Computed values

wurtzite GeC in #186 | HSE06@PBE | calculated band-gap energy 3.18 eV
SnSi2O6 in C222 | PBE0@PBE | calculated band-gap energy 5.98 eV
hafnium tin sulfide (HfSnS₄) in #74 | HSE06@PBE | calculated band-gap energy 1.17 eV
1T-HfS₂ in #164 | MS2 | calculated band-gap energy 1.04 eV [expt.: band gap 1.9 eV]
TiIrO4 in Cmmm, (010) surface, 12.9 Å film | PBEsol | calculated band-gap energy 0.00 eV
skippenite (Bi2Se2Te) in R-3m, sheet, 3 layers | PBE+D3(BJ) | calculated band-gap energy 0.63 eV [expt.: bulk Bi2Se2Te (alloy, R-3m): band gap 0.25 eV (ARPES at 10-80 K)]
indium gallium aluminum arsenide (InGaAl₃As₅) in #160, (112̄0) surface plane, 4.1 Å thick layer | HSE06 | calculated band-gap energy 2.47 eV
titanium nitride (Ti₂N) in #141, (001) surface plane, 10.9 Å thick layer | LDA | calculated band-gap energy 0.00 eV